First-principles data

## TlReF₆ (R3̄m)
r²SCAN results
volume: 16.5 Å^3/atom

## C2H2N3Cl (Cmc21)
r2SCAN+D4 results
magnetization M: 0.00 μB per atom

## CsNaPdH2 (Cmcm)
r²SCAN results
mass density: 4.19 g/cm³
energy relative to the most stable decomposition products: 37 meV per atom
E_coh: 2.38 eV atom⁻¹

## LiYSF₂ (Amm2)
r²SCAN results
magnetization M: 0.00 μB per atom

## LiOH (P6₃mc)
r2SCAN+rVV10 results
volume: 8.8 Å^3/atom
experiment: LiOH (P4/nmm): volume 9.08 Å³/atom (diffraction)

## K₃TaSe₅ (P6₃/m)
HSE results
theoretical E_gap: 0.00 eV

## LiAgTe2F10 (P-1)
r2SCAN+D4 results
magnetization M: 0.00 μB per atom

## alpha-BiBr (C2/m)
r2SCAN+D4 results
volume: 35.4 Å^3/atom
experiment: volume 33.90 Å³/atom (diffraction)

## Rb₂TiTaTe₆ (P2/c)
r2SCAN+rVV10 results
magnetization M: 0.00 μB per atom

## CsInTe2 (I4/mcm)
GGA-PBE results
mass density: 4.98 g/cm³
energy relative to the most stable decomposition products: 22 meV per atom
E_coh: 2.70 eV atom⁻¹

## LuRuCdH₆ (F4̄3m)
anisotropic Eliashberg theory in PBEsol results
T_c obtained by solving the anisotropic Eliashberg equations: 84.0 K

## Na₂MnPdF₆ (P2₁/c)
r2SCAN+U results
mass density: 4.16 g/cm³
energy relative to the most stable decomposition products: 48 meV per atom